{"compound": "tetragonal BeS", "space_group": "P42/mnm", "method": "r2SCAN+rVV10", "K0 [GPa]": 91, "experiment": "BeS (F-43m): bulk modulus = 105 GPa"}
{"compound": "KSr2V4Si2N11", "space_group": "P4bm", "method": "r2SCAN", "volume per atom [Å³/atom]": 13.9}
{"compound": "PaSi3", "space_group": "Pm-3m", "method": "PBEsol", "net spin moment [μB/atom]": 0.00}
{"compound": "monoclinic CaTa2O6", "space_group": "C2/m", "method": "r2SCAN", "enthalpy of formation [eV/atom]": -3.24}
{"compound": "cubic IrAsTe", "space_group": "P213", "method": "r2SCAN+rVV10", "K0 [GPa]": 158}
{"compound": "hexagonal Ga5Al7O16", "space_group": "P63/mmc", "system": "(0001) slab", "method": "r2SCAN", "E_vac − E_VBM [eV]": 4.93}
{"compound": "tetragonal BeGeB22As24", "space_group": "P-42m", "system": "temperature: 300", "method": "Boltzmann equation in r2SCAN+rVV10", "mean fractional phonon linewidth at room temperature from r²SCAN Boltzmann transport calculations [%]": 0.05, "off-diagonal share of the lattice thermal conductivity at room temperature from r2SCAN Boltzmann transport [%]": 0.28}
{"compound": "cubic TiAuAl", "space_group": "F-43m", "system": "temperature: 300, bands: hse06, carriers: electrons, doping: 19", "method": "AMSET without the carriers' screening of phonons (r2SCAN's bands fitted to HSE06's, with spin-orbit coupling)", "n-type Seebeck coefficient S (10¹⁹ cm⁻³, 300 K, AMSET) [uV/K]": -349, "peak n-type thermoelectric power factor S²σ at room temperature from AMSET [μW/(cm K²)]": 47.7, "maximum n-type power factor along the best axis at room temperature (AMSET) [μW/(cm K²)]": 47.7, "AMSET n-type PF_best/PF_worst at room temperature and the optimal doping for the best axis": 1.0, "zT_max (n-type, 300 K, assumed κ_lat)": 0.87}
{"compound": "monoclinic CsVWO6", "space_group": "Cc", "method": "DD-r2SCANH with spin-orbit coupling", "lowest direct band-to-band transition energy minus band gap in DD-r2SCANH [eV]": 0.15}
{"compound": "trigonal CuScS2", "space_group": "P3m1", "system": "temperature: 300", "method": "Boltzmann equation in PET-MAD, on a structure that the potential relaxed and DFT didn't", "MLIP-BTE ⟨κ_lat⟩ at room temperature [W m⁻¹ K⁻¹]": 4.43, "lattice thermal conductivity along the most conductive direction at room temperature from the Boltzmann transport equation with a machine-learned potential [W m⁻¹ K⁻¹]": 4.77, "lattice thermal conductivity along the least conductive direction at room temperature (BTE, machine-learned potential) [W m⁻¹ K⁻¹]": 3.75, "ratio of maximum to minimum directional lattice thermal conductivity at room temperature from the Boltzmann transport equation with a machine learning interatomic potential": 1.27, "orientation-averaged phonon thermal conductivity at room temperature excluding phonon-isotope scattering (BTE with MLIP force constants) [W m⁻¹ K⁻¹]": 4.45, "average phonon broadening relative to mode frequency at room temperature from the BTE with a machine-learning force field [%]": 2.96}
{"compound": "hexagonal LuAlO3", "space_group": "P63/mmc", "method": "HSE06", "remark": "without LO-TO splitting", "highest Γ-point phonon frequency [cm⁻¹]": 858}
{"compound": "trigonal TiV2C3", "space_group": "P-3m1", "method": "PBEsol", "ω_log [meV]": 35.5, "intrinsic London penetration depth [nm]": 58, "clean-limit coherence length [nm]": 33, "Fermi-surface variation of the superconducting energy gap Δ [%]": 41, "electron–phonon coupling constant times mean square phonon energy [meV²]": 1386}
{"compound": "Ta2VO6", "space_group": "P42/mnm", "method": "r2SCAN+U+rVV10", "net spin moment [μB/atom]": 0.00}
{"compound": "LiAlSiS4", "space_group": "Pc", "method": "r2SCAN", "enthalpy of formation [eV/atom]": -1.15}
{"compound": "triclinic Lu4Zr3O12", "space_group": "P-1", "method": "r2SCAN", "degree of cancellation of the positive thermal expansivity contribution by negative-γ phonon modes at room temperature (r2SCAN meta-GGA) [%]": 7, "orientationally averaged coefficient of linear thermal expansion αL at room temperature from fully quasiharmonic r²SCAN calculations [ppm/K]": 6.3}
{"compound": "half-Heusler TiCoSb", "space_group": "F-43m", "system": "(1 0 0) slab, spin-restricted", "method": "r2SCAN", "specific surface energy [J/m^2]": 2.14}
{"compound": "rhombohedral Ca2Cu9Zn8", "space_group": "R-3m", "system": "(10-11) slab", "method": "r2SCAN", "workfunction [eV]": 3.66}
{"compound": "orthorhombic ScTaB4", "space_group": "Immm", "method": "r2SCAN", "ρ_calc [g cm⁻³]": 7.96, "energy relative to competing phases [meV per atom]": -23, "atomization energy per atom [eV/atom]": 7.05, "DOS at the Fermi level [per eV per atom]": 0.11}
{"compound": "orthorhombic Sc3TiN4", "space_group": "Cmmm", "method": "r2SCAN", "current spin polarisation (positive for majority spin) [%]": 0.00, "lowest plasma frequency ωp along any direction [eV]": 4.68, "intraband plasma frequency maximised over crystal directions [eV]": 4.89, "ρλ [10⁻¹⁶ Ω m²]": 16.1, "minimum ρλ over the transport axes [10⁻¹⁶ Ω m²]": 15.5, "resistivity × electron MFP, worst axis [10⁻¹⁶ Ω m²]": 16.9}
{"compound": "monoclinic Na12Bi4O11", "space_group": "Cm", "method": "r2SCAN+rVV10", "net spin moment [μB/atom]": 0.00}
{"compound": "KHfSb", "space_group": "P4/nmm", "method": "r2SCAN", "ρ_calc [g cm⁻³]": 6.00, "energy relative to competing phases [meV per atom]": 172, "atomization energy per atom [eV/atom]": 3.68, "DOS at the Fermi level [per eV per atom]": 0.49}
{"compound": "MgZnSi2N4", "space_group": "P21", "system": "(001) surface", "method": "r2SCAN", "specific surface energy [J/m^2]": 2.17}
{"compound": "Zn3GeP2Se2", "space_group": "P-4m2", "system": "temperature: 300", "method": "Boltzmann equation in r2SCAN+rVV10", "isotropically averaged lattice contribution to the thermal conductivity at room temperature (vdW-corrected r2SCAN) [W m⁻¹ K⁻¹]": 17.1, "minimum over directions of the lattice thermal conductivity κl at room temperature from r2SCAN Boltzmann transport [W m⁻¹ K⁻¹]": 12.84, "max/min LTC anisotropy at room temperature (DFT-r2SCAN + BTE)": 1.49, "mean fractional phonon linewidth at room temperature from r²SCAN Boltzmann transport calculations [%]": 0.78, "off-diagonal share of the lattice thermal conductivity at room temperature from r2SCAN Boltzmann transport [%]": 0.65}
{"compound": "orthorhombic Ti2PoO6", "space_group": "Pbcn", "method": "HSE06", "calculated band-gap energy [eV]": 3.89}
{"compound": "tetragonal CuGaGe2P4", "space_group": "I-42m", "system": "(1 0 2) slab", "method": "r2SCAN", "specific surface energy [J/m^2]": 0.92}
{"compound": "rhombohedral Tl3AsSe3", "space_group": "R3m", "method": "HSE06", "calculated band-gap energy [eV]": 1.30, "experiment": "band gap = 1.3 eV"}
{"compound": "hexagonal CaCuZn4", "space_group": "P-6m2", "system": "(30-31) slab", "method": "PBEsol", "specific surface energy [J/m^2]": 1.16}
{"compound": "orthorhombic Ca3Al6N8", "space_group": "Pbam", "method": "r2SCAN", "ρ_calc [g cm⁻³]": 3.14, "energy relative to competing phases [meV per atom]": 118, "atomization energy per atom [eV/atom]": 5.25}
{"compound": "orthorhombic Ni2FeO4", "space_group": "Cmmm", "method": "r2SCAN", "max. atomic moment [Bohr magnetons]": 1.79, "saturation magnetization [T]": 0.00, "energy gain of the FM state over the most stable alternative spin configuration [meV per magnetic atom]": -136}
{"compound": "cubic LiTaIrGa", "space_group": "F-43m", "method": "HSE06", "calculated direct band gap [eV]": 2.10, "calculated band gap in the presence of spin-orbit coupling [eV]": 1.39}
{"compound": "Mg2InB2", "space_group": "P63/mmc", "method": "r2SCAN", "shear modulus [GPa]": 57}
{"compound": "Zn2Be11S12", "space_group": "C2/c", "method": "r2SCAN", "ρ_calc [g cm⁻³]": 2.70, "energy relative to competing phases [meV per atom]": 40, "atomization energy per atom [eV/atom]": 4.32}